Compound	Space group	System	Theory	Remark	Result	lab value
beta-gallium(II) selenide	-	-	rVV10	-	average volume per atom 26 Å^3/atom	volume = 24.13 Å³/atom (diffraction)
LaSeCl	#216	-	DD-r2SCANH	doubtful: the result may have an error that comes from the set-up or the analysis	median energy of optical transitions 7.870 eV	-
Ta$_3$Ru	#225	-	r2SCAN+SOC	-	electronic density of states near the Fermi level (within about 0.2 eV) 0.553 states/eV per atom; average electron speed at the Fermi level 5.128 10⁵ m/s; relative energy E$_{rel}$ (reference: P4/mmm structure) 78.29 meV atom⁻¹	-
Be$_3$ZnSe$_4$	#215	-	r2SCAN meta-GGA	-	static dielectric constant 8	-
ordered In$_{0.2}$Ga$_{0.2}$Al$_{0.6}$N	#160	biaxially strained by +3% in the (0001) plane, cell otherwise fixed	PET-OMAD-S (machine-learned potential)	-	energy relative to the unstrained structure 26.14 meV atom⁻¹; mean in-plane stress (negative in compression) 11.29 GPa	-
ScAg2Ga2	I4/mmm	-	HSE06 hybrid DFT	-	lowest zone-center optical phonon frequency (negative if imaginary) 78.56 cm-1	-
NbV$_2$	#227	-	rMS-RPBEl	-	average volume per atom 15 Å^3/atom	-
beta-lead(IV) oxide	#136	biaxially strained by -2.4% in the (100) plane	vdW-DF3-opt1	-	lowest zone-center optical phonon frequency (negative if imaginary) 83.10 cm-1	-